Simulation summary

Crystal, Symmetry, Functional, Volume [Å³/atom], experiment
NaGa2Al2, I4/mmm, DFT-r2SCAN, 19.4, -
NaLiCrO4, Cmcm, DFT-r2SCAN, 12.0, -
Ca3Cd2In, P4/mmm, DFT-r2SCAN, 28.0, -
Ba2BiAs2, Immm, PBE+D3, 30.8, -
MoReO4F2, P4/mmm, r²SCAN+rVV10, 14.1, -
SICl2, C2/m, r²SCAN+rVV10, 33.2, -
Pb2OSe, Pmmn, r²SCAN+rVV10, 25.3, -
Tl2BiF5, Fmm2, vdW-DF-cx, 19.9, -
BaRh6P4, P-6m2, DFT-r2SCAN, 14.8, -
KVTeO6, Pnma, r²SCAN+rVV10, 13.7, -
YbZn2, Imma, DFT-r2SCAN, 19.6, volume = 21.13 Å³/atom (diffraction)
ZnV2O6, R3, r²SCAN+rVV10, 10.7, ZnV2O6 (C2): volume = 11.07 Å³/atom (diffraction)
Mg2RhB6, C2/m, DFT-r2SCAN, 9.6, -
TlIrI6, R-3m, rev-vdW-DF2, 43.2, -
bismuth telluride iodide, P3m1, r²SCAN+rVV10, 38.6, -
LuNiGa5, P4/mmm, DFT-r2SCAN, 16.6, -
Sr3Sc2O5Cl2, I4/mmm, r²SCAN+rVV10, 16.4, -
Cs2Nb3Sn5Br, P-3m1, DFT-r2SCAN, 40.4, -
Ba6Sn2Bi, P-62m, DFT-r2SCAN, 44.8, -
Al3O3N, R-3m, DFT-r2SCAN, 9.1, -
NaLi2Cu2P2, P63mc, DFT-r2SCAN, 15.8, -
FeP3, Pnma, DFT-r2SCAN, 14.1, -
Li2PtH, R-3m, DFT-r2SCAN, 10.7, -
Sc2Tc3Si, P63/mmc, DFT-r2SCAN, 16.3, -